First-principles data

According to HSE06, TiCs₂Se₃ in Cmcm has a volume per atom of 35.6 Å³ per atom.

At the MACE-MPA-0 (machine-learned potential) level, rhombohedral CuLaO₃ shows a volume per atom of 11.8 Å³ per atom. When it is measured, the volume is 11.54 Å³/atom (diffraction).